We ran GGA-PBEsol on Au$_4$CaP$_2$ [#65] and found that its density of states within about 0.2 eV of the Fermi level is 0.223 states/eV per atom.

Experimentally, unstrained Cu3PSe4 (Pmn21) has a band gap of 1.4 eV (powder, 295 K, diffuse reflectance). When copper selenophosphate [#31] (biaxial ε$_∥$ = -1%, (001) plane) is calculated with HSE06 hybrid DFT, the calculated smallest direct gap is 1.192 eV.

We ran DFT-LDA on a 2D sheet of ordered GeSe$_{0.5}$Te$_{0.5}$ (-0.75% in-plane biaxial strain) (remark: doubtful) and found that its ionization energy is 4.2 eV.

We ran GGA-PBEsol on AuNi$_3$Nb$_8$ [#12] and found that its calculated band gap is 0.0 eV.

We ran rev-vdW-DF2 on GeSb$_4$S$_7$ [#164] (biaxial ε$_∥$ = +1.5%, (0001) plane) (remark: doubtful: the gap is so narrow that the bands may be inverted) and found that its mean electron effective mass is 0.20 m_e.

We ran GGA-PBEsol on ordered Mg$_{0.2}$Hg$_{0.8}$S [#156] (uniaxial strain ε = -3% along [1$\bar{1}$00]) and found that its energy relative to the unstrained cell is 3.014 meV/atom and its uniaxial stress, positive in tension is -1.252 GPa.

We ran GGA-PBEsol on Y$_3$SiC [#221] and found that its density of states within about 0.2 eV of the Fermi level is 0.409 states/eV per atom.

When InCd$_6$Sb [#139] is calculated with HISS (remark: doubtful), the density of states within about 0.2 eV of the Fermi level is 0.341 states/eV per atom.